r²SCAN+D3(BJ) run on orthorhombic SiSe2 (space group #72), uniaxial [001] strain of -3.6% finished: average volume per atom = 27.1 Å³/atom; vs observed: unstrained SiSe2 (Ibam): volume 28.25 Å³/atom (diffraction)
PBE+U run on CoTeO3 (space group Pnma) finished: average volume per atom = 12.3 Å³/atom
GGA-PBE run on calcite-type ScBO3 (space group #167), +1% biaxial strain parallel to (11-20) finished: average volume per atom = 10.4 Å³/atom; vs observed: unstrained ScBO3 (R-3c): volume 9.93 Å³/atom (diffraction)
PET-OMAD-S (machine-learned potential) run on hexagonal Pd3La3TlGa2 (space group #174) finished: average volume per atom = 22.0 Å³/atom
GFN1-xTB (tight binding) run on TiO2-II (space group #60), uniaxial [001] strain of -1% finished: average volume per atom = 9.1 Å³/atom; vs observed: unstrained TiO2 (P42/mnm): volume 10.41 Å³/atom (diffraction)
LDA run on rhombohedral InSbSeTe2 (space group #160) finished: average volume per atom = 28.6 Å³/atom
GGA-PBEsol run on rhombohedral NaBiS2 (space group #166) finished: average volume per atom = 23.4 Å³/atom
GGA-PBEsol run on NiFe2 (space group Fm-3m) finished: average volume per atom = 13.1 Å³/atom
GGA-PBEsol run on HfTiO4 (space group I-4m2), at 2.5 GPa finished: average volume per atom = 12.4 Å³/atom
GGA-PBE run on trigonal CdCo3O4 (space group #156) finished: average volume per atom = 12.9 Å³/atom
GGA-PBEsol run on NaCl-type LaAs finished: average volume per atom = 28.6 Å³/atom; vs observed: volume 29.09 Å³/atom (diffraction)
r²SCAN run on Cd4SSeTe2 (space group P3m1) finished: average volume per atom = 31.1 Å³/atom
PET-OMat-S (machine-learned potential) run on orthorhombic VTa2NbS8 (space group #47), -2% biaxial strain parallel to (001) finished: average volume per atom = 19.4 Å³/atom
PET-OMat-S (machine-learned potential) run on body-centered cubic Ni finished: average volume per atom = 10.8 Å³/atom; vs observed: Ni (Fm-3m): volume 10.94 Å³/atom (diffraction)
r²SCAN run on ω-Ta (space group P6/mmm) finished: average volume per atom = 18.4 Å³/atom; vs observed: Ta (P-421m): volume 18.41 Å³/atom (diffraction)
PET-OMat-S (machine-learned potential) run on hexagonal Hf4Sn3 (space group #191) finished: average volume per atom = 22.3 Å³/atom